{"formula": "trigonal indium fluoride", "sg": "P321", "xc": "GGA-PBEsol", "average volume per atom [Å3/atom]": 17.7, "measured": "InF3 (R-3c): volume = 15.19 Å³/atom (diffraction)"}
{"formula": "1T-palladium ditelluride", "case": "-0.8% biaxial strain in the (0001) plane", "xc": "GGA-PBEsol", "average volume per atom [Å3/atom]": 23.7, "measured": "unstrained PdTe2 (P-3m1): volume = 23.90 Å³/atom (113 K, diffraction)"}
{"formula": "GeSi3O8", "sg": "P312", "xc": "rigid-ion Morse (force field)", "average volume per atom [Å3/atom]": 17.6}
{"formula": "monoclinic Sc3AlO6", "sg": "Cm", "xc": "GGA-PBE", "average volume per atom [Å3/atom]": 11.6}
{"formula": "Ru6Ge2Si", "sg": "P-6", "case": "-1% biaxial strain in the (0001) plane", "xc": "DFT-LDA", "average volume per atom [Å3/atom]": 13.6}
{"formula": "monoclinic TiMoN", "sg": "C2", "xc": "GGA-PBE", "average volume per atom [Å3/atom]": 12.2}
{"formula": "rhombohedral ordered In0.5Al0.5P0.5As0.5", "sg": "R3m", "xc": "GFN1-xTB (tight binding)", "average volume per atom [Å3/atom]": 23.6}
{"formula": "SrCaO2", "sg": "P-6m2", "xc": "rigid-ion Morse (force field)", "average volume per atom [Å3/atom]": 15.3}
{"formula": "Hf2ZrAl", "sg": "Pmm2", "xc": "GGA-PBE", "average volume per atom [Å3/atom]": 21.0}
{"formula": "orthorhombic hafnium silicate", "sg": "Cmmm", "xc": "PET-OMAD-S (machine-learned potential)", "average volume per atom [Å3/atom]": 10.1, "measured": "HfSiO4 (I41/amd): volume = 10.73 Å³/atom (diffraction)"}
{"formula": "rhombohedral ordered Al0.6Ga0.4As0.6Sb0.4", "sg": "R3m", "xc": "SevenNet-l3i5 (machine-learned potential)", "average volume per atom [Å3/atom]": 26.1}
{"formula": "B2 ScAg", "sg": "Pm-3m", "xc": "PET-OMat-S (machine-learned potential)", "average volume per atom [Å3/atom]": 20.3, "measured": "volume = 19.86 Å³/atom (diffraction)"}